First-principles data

At the evGW0@r2SCAN level, Ba2Ca2SiGeO8 (Pm) shows a theoretical band gap of 6.59 eV. According to r2SCAN+D3(BJ), InGaS3 (Cmc2_1) (under biaxial strain of +0.75% in the (010) plane) has a theoretical band gap of 2.17 eV. When unstrained InGaS3 (P61) is measured, the band gap is 2.73 eV (imaging spectroscopic ellipsometry). According to hybrid DFT (HSE06), Ni2C (P-62m) (lattice fixed to that of Ni2B) has a theoretical band gap of 0.00 eV. At the DFT (PBEsol) level, Ba3Ga2WO9 (P-3m1) (lattice fixed to that of Ba3In2WO9) shows a theoretical band gap of 2.08 eV. At the HISS+SOC level, La3Bi6SbAs2 (C2/m) (under biaxial strain of +0.5% in the (010) plane) shows a theoretical band gap of 0.00 eV. According to hybrid DFT (HSE06), Mg2Pt4Pd2B (I4/mmm) has a theoretical band gap of 0.00 eV. According to DD-RSH-CAM, MgY4Se7 (Cm) has a theoretical band gap of 1.65 eV. According to DFT (PBEsol), Y3AgO6 (P2/m) has a theoretical band gap of 1.09 eV. At the hybrid DFT (HSE06) level, Hg4SiGe3Te4 (P3m1) (under biaxial strain of -1.5% in the (0001) plane) shows a theoretical band gap of 0.00 eV. At the GW (G₀W₀@r2SCAN) level, MgHgZn2Te4 (Cm) shows a theoretical band gap of 1.62 eV. At the hybrid DFT (HSE06) level, TiCoAl (I4mm) shows a theoretical band gap of 0.00 eV. According to DFT (PBEsol), rhombohedral vanadium sesquioxide (under biaxial strain of -3.6% in the (10-10) plane) has a theoretical band gap of 0.00 eV. Measurements on unstrained V2O3 (phase not stated) find a band gap of 0.66 eV (low-temperature insulating phase). According to WC, CaLaAgGa (F-43m) (lattice fixed to that of CaLaCuGa) has a theoretical band gap of 0.00 eV. According to mBEEF, α-tin monosulfide (Pnma) (under biaxial strain of +1.2% in the (010) plane) has a theoretical band gap of 1.24 eV. In the lab, unstrained SnS (orthorhombic (GeS-type, Pnma)) shows a band gap of 1.16 eV (single crystal, 20 K, x-polarised optical absorption). According to HISS+SOC, Cs2KLa3TeSe5 (Cm) has a theoretical band gap of 2.87 eV. At the DFT (PBEsol) level, Mg2SeTe (P3m1) (+6.75% [0001]/[1-100] shear strain) shows a theoretical band gap of 1.67 eV.